[r²SCAN] InGaPBi (P3m1): lowest optical phonon frequency at Γ (imaginary shown as negative) = 37.99 cm-1
[HSE06+D3] Au₂Ga₂Se₃S (Pm), on the lattice of Au2Al2Se3S: lowest optical phonon frequency at Γ (imaginary shown as negative) = 41.95 cm-1
[PET-OMAD-S (machine-learned potential)] HfTaGaC (P3̄m1): lowest optical phonon frequency at Γ (imaginary shown as negative) = 56.73 cm-1
[PBEsol] Ta₂W₂CN₃ (P3m1): lowest optical phonon frequency at Γ (imaginary shown as negative) = 95.68 cm-1, phonon-limited in-plane resistivity ρab at 300 K = 44.47 uOhm cm, e-ph resistivity at 300 K (I ∥ c) = 86.10 uOhm cm, electron-phonon coupling strength λ = 0.586, electron mean free path λ (300 K) = 4.478 nm
[rev-vdW-DF2] BSCl (P21/m): lowest optical phonon frequency at Γ (imaginary shown as negative) = 91.13 cm-1
[rVV10] Pt3TeS2Se3 (Cm), -1% uniaxial strain along [010]: lowest optical phonon frequency at Γ (imaginary shown as negative) = 64.80 cm-1
[PBEsol] Cs₃TeO₃F₃ (R3): lowest optical phonon frequency at Γ (imaginary shown as negative) = 31.57 cm-1, one-third of the trace of the high-frequency dielectric tensor = 2.790, direction-averaged n(0) = 1.670, birefringence (ne − no) = -0.017
[rVV10] Zr₂PbGeS₆Se₂ (Cm), +1% biaxial strain in the (100) plane, other dimensions held: lowest optical phonon frequency at Γ (imaginary shown as negative) = 24.46 cm-1
[r²SCAN] RuGa₂ (Fddd), at 3 GPa: lowest optical phonon frequency at Γ (imaginary shown as negative) = 83.05 cm-1
[r2SCAN+rVV10] PtAs₂O₂ (R3̄m), at 3 GPa: lowest optical phonon frequency at Γ (imaginary shown as negative) = 23.75 cm-1
[r²SCAN] Bi2O2Se (I4/mmm), -0.5% uniaxial strain along [100]: lowest optical phonon frequency at Γ (imaginary shown as negative) = 17.59 cm-1, lattice thermal conductivity (κxx + κyy + κzz)/3 at 300 K = 1.671 W/m-K, lattice thermal conductivity κ⊥ (normal to c) at 300 K = 1.999 W/m-K, κph ∥ c at 300 K = 1.017 W/m-K, κl,avg (300 K, no isotope scattering) = 1.676 W/m-K [expt.: unstrained Bi2O2Se (I4/mmm): thermal conductivity 1 W/(m K) (polycrystal, 295 K, measured total); unstrained Bi2O2Se (I4/mmm): thermal conductivity 1.74 W/(m K) (single crystal, in the basal plane, 300 K, frequency-domain thermoreflectance), thermal conductivity 0.92 W/(m K) (single crystal, along c, 300 K, frequency-domain thermoreflectance)]
[GFN1-xTB (tight binding)] laitakarite (Bi₄Se₂S): lowest optical phonon frequency at Γ (imaginary shown as negative) = 27.85 cm-1
[PET-OMat-S (machine-learned potential)] CaPdTe (F4̄3m): lowest optical phonon frequency at Γ (imaginary shown as negative) = 84.62 cm-1
[r²SCAN] Th₂As₂Se (P3̄m1): lowest optical phonon frequency at Γ (imaginary shown as negative) = 66.15 cm-1
[PET-OMat-S (machine-learned potential)] MoGe₂C₃ (P3m1), on the lattice of MoSi2C3: lowest optical phonon frequency at Γ (imaginary shown as negative) = 82.94 cm-1
[PBEsol] MgZnGa (P6₃/mmc): lowest optical phonon frequency at Γ (imaginary shown as negative) = -26.44 cm-1